* ZnMn4S2Te3 (R3m): PET-OMat-S (machine-learned potential) (remark: without LO-TO splitting) top optical phonon 289 cm⁻¹
* NiPtAl2 (I-4m2, tetragonal): MACE-MPA-0 (machine-learned potential) (remark: without LO-TO splitting) top optical phonon 337 cm⁻¹
* BaAu2 (P6/mmm, hexagonal): HSEsol (remark: without LO-TO splitting) top optical phonon 108 cm⁻¹
* Si2Ge3C (Imm2, orthorhombic), (001) plane strained biaxially by +1%: r²SCAN (remark: without LO-TO splitting) top optical phonon 643 cm⁻¹
* RbScO2 (I-42d), at 3 GPa: r²SCAN (remark: without LO-TO splitting) top optical phonon 751 cm⁻¹
* Sr2NiSi3 (Pmm2, orthorhombic): SevenNet-l3i5 (machine-learned potential) (remark: without LO-TO splitting) top optical phonon 360 cm⁻¹
* 3R-tungsten disulfide, ε_[1-100] = +2.4%, uniaxial: r²SCAN+D3(BJ) (remark: without LO-TO splitting) top optical phonon 434 cm⁻¹ [experimental value: WS2 (P63/mmc): highest zone-centre phonon = 438 cm⁻¹ (at 300 K, by infrared reflectance, on a pressed pellet)]
* MoRu4Al3 (P4/mmm, tetragonal): SevenNet-0 (machine-learned potential) (remark: without LO-TO splitting) top optical phonon 355 cm⁻¹
* Ca2AlC4 (I4/mmm, tetragonal): GGA-PBEsol (remark: without LO-TO splitting) top optical phonon 813 cm⁻¹
* Ag3SO4F (P-43m, cubic): SevenNet-l3i5 (machine-learned potential) (remark: without LO-TO splitting) top optical phonon 951 cm⁻¹
* WAlO4 (Cmmm), +2% biaxial strain in the (001) plane: r²SCAN (remark: without LO-TO splitting) top optical phonon 843 cm⁻¹
* TiNiSi4 (R-3m, rhombohedral), ε_[11-20] = -1.5%, uniaxial: r²SCAN (remark: without LO-TO splitting) top optical phonon 424 cm⁻¹
* FrLuS2 (P63/mmc): r²SCAN (remark: without LO-TO splitting) top optical phonon 286 cm⁻¹
* ScCu5 (F-43m): GGA-PBEsol (remark: without LO-TO splitting) top optical phonon 362 cm⁻¹
* Ti2PdAl8 (P4/mmm, tetragonal): EAM (force field) (remark: doubtful: it relaxed to a cell whose proportions differ from the given one's by over 8%; without LO-TO splitting) top optical phonon 292 cm⁻¹
* SrLiAs (P6_3/mmc, hexagonal): HISS (remark: without LO-TO splitting) top optical phonon 392 cm⁻¹
* zirconium ditelluride (R-3m, rhombohedral): optB86b-vdW (remark: without LO-TO splitting) top optical phonon 210 cm⁻¹
* Co2NiSi3P6 (C2, monoclinic), (010) plane strained biaxially by -1.2%: GGA-PBEsol (remark: without LO-TO splitting) top optical phonon 524 cm⁻¹
* TiWPtAl3 (Amm2, orthorhombic), ε_[010] = -3%, uniaxial: PET-MAD-S 1.6 (machine-learned potential) (remark: without LO-TO splitting) top optical phonon 384 cm⁻¹
* MgHg3S2Se2 (R3m, rhombohedral): r²SCAN (remark: without LO-TO splitting) top optical phonon 248 cm⁻¹
* Ti2Pt2GeSn (R3m): PET-OMAD-S (machine-learned potential) (remark: without LO-TO splitting) top optical phonon 291 cm⁻¹
* LiLaSe2 (R-3m, rhombohedral): PBEsol+D3 (remark: without LO-TO splitting) top optical phonon 295 cm⁻¹
* Zr2CN4 (P-3m1, trigonal): MACE-MPA-0 (machine-learned potential) (remark: without LO-TO splitting) top optical phonon 2038 cm⁻¹
* RbLiZn3O4 (Cm, monoclinic): SevenNet-l3i5+D3(BJ) (machine-learned potential) (remark: without LO-TO splitting) top optical phonon 590 cm⁻¹